## Ga3Rh3W2VTi3 (Imm2)
MACE-MPA-0 (machine-learned potential) results
remark: not the ground state
atomic volume: 14.6 A^3/atom

## Zn6AuPdIr4 (I4/mmm), under uniaxial strain of +2% in the [001] direction
DFT-PBEsol results
atomic volume: 13.8 A^3/atom

## FeNb5 (P4/mmm)
r²SCAN+rVV10 results
atomic volume: 16.8 A^3/atom

## CaSn2 (P-3m1)
DFT-r2SCAN results
atomic volume: 30.4 A^3/atom

## Zn2AcPN4 (I-42m), +1.5% (100) biaxial strain
DFT-r2SCAN results
atomic volume: 12.7 A^3/atom

## Al5GaSbAs5 (P3m1), -1.5% (0001) biaxial strain
WC results
atomic volume: 23.4 A^3/atom

## Al2RhZr (Cmcm)
AM05 results
atomic volume: 16.6 A^3/atom

## Ti6ZnSi (P-6m2)
PET-OMat-S (machine-learned potential) results
atomic volume: 15.9 A^3/atom

## Ga2ZnTe2Se2 (C2)
MACE-MPA-0 (machine-learned potential) results
atomic volume: 28.6 A^3/atom

## Ga2ZnMgBa (I-4m2)
MACE-MPA-0 (machine-learned potential) results
atomic volume: 24.5 A^3/atom

## BiSc3SeTe5 (Cm)
r²SCAN+rVV10 results
atomic volume: 30.3 A^3/atom

## ThRb2Cl4IBr (Cm)
MS0 results
atomic volume: 37.0 A^3/atom

## Mn2ZrO6 (P-31m)
r²SCAN+rVV10 results
remark: not the ground state
atomic volume: 10.3 A^3/atom

## trinickel silicide (I4/mmm)
GFN1-xTB (tight binding) results
remark: doubtful: it relaxed to a cell whose proportions differ from the given one's by over 8%
atomic volume: 12.8 A^3/atom

## Pt2RhSc (P4/mmm), under uniaxial strain of -2% in the [100] direction
HISS results
atomic volume: 15.0 A^3/atom

## ZrSSe (P3m1)
BEEF-vdW results
atomic volume: 26.3 A^3/atom

## CoCu2Ba2O2Se2 (I4/mmm)
DFT-HSE06 results
atomic volume: 18.6 A^3/atom

## ordered Mg3Al0.5In0.5 (P4/mmm)
DFT-PBEsol results
atomic volume: 21.4 A^3/atom

## Ru2WV3 (P4/mmm)
r²SCAN+SOC results
atomic volume: 13.7 A^3/atom

## La5LuIn2N2 (I4/mmm)
HISS results
atomic volume: 26.0 A^3/atom

## BiCsS2 (R-3m)
DFT-r2SCAN results
atomic volume: 30.8 A^3/atom

## MnP-type nickel monosilicide (Pnma), +4.5% (001) biaxial strain
PET-OMat-S (machine-learned potential) results
atomic volume: 12.6 A^3/atom
experimental value: unstrained NiSi (Pnma): volume = 12.09 Å³/atom (diffraction)

## SnVTi2 (P4/mmm)
r²SCAN+rVV10 results
atomic volume: 16.8 A^3/atom

## Zn2CdSeTe2 (P2), under uniaxial strain of -1.2% in the [010] direction
PET-OMAD-S (machine-learned potential) results
atomic volume: 25.0 A^3/atom